## Sr5Bi2OTe (space group P4/mmm, tetragonal)
DFT-PBEsol results
E_f: -1.56 eV/atom

## Zn8S5Se2Te (space group P3m1)
DFT-r2SCAN results
E_f: -0.86 eV/atom

## MnFe5Co2 (space group I4/mmm, tetragonal)
LAK results
remark: doubtful: it includes the strain energy of another functional's geometry
E_f: 0.06 eV/atom

## AmSb (space group R-3m, rhombohedral)
DFT-r2SCAN results
E_f: -0.99 eV/atom

## Mg2GePbP4 (space group I-4, tetragonal)
DFT-r2SCAN results
E_f: -0.30 eV/atom

## Cs2NaP (space group P63/mmc, hexagonal)
BLYP+D3(BJ) results
E_f: -0.54 eV/atom

## BaNa2GeSSe3 (space group P1, triclinic)
LAK results
remark: doubtful: it includes the strain energy of another functional's geometry
E_f: -1.32 eV/atom

## Sn3Ge2Si (space group P3m1, trigonal)
DFT-r2SCAN results
E_f: 0.13 eV/atom

## Zr4ZnC2Bi (space group P-6m2, hexagonal)
MACE-MPA-0 (machine-learned potential) results
E_f: -0.65 eV/atom

## Sr2PdI (space group P21/m, monoclinic)
DFT-PBEsol results
E_f: -1.03 eV/atom

## UPd2Al3 (space group P6/mmm, hexagonal)
DFT-PBEsol results
remark: not the ground state
E_f: -0.52 eV/atom

## BaZrIrAl (space group F-43m, cubic)
MACE-MPA-0 (machine-learned potential) results
E_f: 0.13 eV/atom

## Ga3PAsSb (space group P3m1, trigonal)
PBEsol+D3(BJ) results
E_f: -0.18 eV/atom

## NbZr2N (space group Immm, orthorhombic)
DFT-r2SCAN results
E_f: -0.90 eV/atom

## chalcostibite CuSbS2 (space group Pnma, orthorhombic)
MACE-MPA-0+D3(BJ) (machine-learned potential) results
E_f: -0.34 eV/atom
lab value: formation enthalpy -126.9 kJ/mol (powder, 298 K, EMF with a Cu+ solid electrolyte)

## SrZnAsH (space group R-3m, rhombohedral)
MACE-MPA-0 (machine-learned potential) results
E_f: -0.72 eV/atom